1. Na2V2OS2 in I4/mmm, no. 139: r²SCAN+rVV10 ΔHf -1.6 eV atom⁻¹
2. LaGd3O4Cl4 in Amm2, no. 38: DFT (r2SCAN) ΔHf -3.4 eV atom⁻¹
3. Na6CaSe4 in P63mc, no. 186: r²SCAN+rVV10 ΔHf -1.3 eV atom⁻¹
4. Ba3Lu4O9 in R32, no. 155: DFT (r2SCAN) ΔHf -3.5 eV atom⁻¹
5. Bi(BF4)F2 in P-42m, no. 111: DFT (r2SCAN) ΔHf -2.8 eV atom⁻¹
6. Heusler Ni2MnSn in Fm-3m: r²SCAN+rVV10 ΔHf -0.3 eV atom⁻¹; vs observed: formation enthalpy -118.8 kJ/mol (298 K, direct reaction calorimetry)
7. Lu2SF4 in R-3m: r²SCAN+rVV10 ΔHf -3.9 eV atom⁻¹
8. Na2CuP in P63/mmc: DFT (r2SCAN) ΔHf -0.3 eV atom⁻¹